DFT results

* yttrium phosphate, (100) film, thickness: approx. 10 Å: WC E_vac − E_CBM 2.26 eV
* 2H-tungsten disulfide, sheet, number of layers: 5: HSE06@PBE calculated Eg^dir 2.344 eV; vs experiment: bulk WS2 (P63/mmc): smallest direct gap = 1.97 eV (spectroscopic ellipsometry)
* GeNiTi (No. 62): BLYP (remark: doubtful: it includes the strain energy of another functional's geometry) formation energy from the elements -0.48 eV per atom
* CdZn3O4 (P3m1), neutral Zn vacancy (site 1 of 3), 32-atom cell: HSE calculated largest gap near EF 1.155 eV, calculated energy of the lowest unoccupied state relative to the highest occupied state 0.211 eV, net spin magnetization integrated over the cell 2 Bohr magnetons, largest atomic spin magnetic moment 0.413 Bohr magnetons; vs experiment: CdZn3O4 (alloy, P63mc): band gap = 2.46 eV (film, near-band-edge luminescence)
* TiSiC2 (P63mc): PET-OMAD-S (machine-learned potential) elastic modulus C44 49.78 GPa, polycrystalline Poisson's ratio ν (Hill average) 0.309, isotropic aggregate VP 8.926 km/s, polycrystalline shear wave velocity 4.692 km/s, elastic-constant Debye temperature TD 689.5 K
* Hf₃S₁₀Zr₂ (No. 12), sheet, 1 monolayer: PET-MAD-S 1.6+D3(BJ) (machine-learned potential) formation energy from the elements -1.82 eV per atom
* O₄SiSn (No. 20): GGA-PBEsol (remark: doubtful) hole eff. mass (directional harmonic avg.) 3.865 mₑ, polycrystalline Poisson's ratio ν (Hill average) -0.036
* tin monosulfide(010) surface (No. 62), 4.0 Å slab: r²SCAN ionization energy 5.34 eV; vs experiment: SnS (Pnma): ionisation energy = 4.71 eV (single crystal, 300 K, XPS)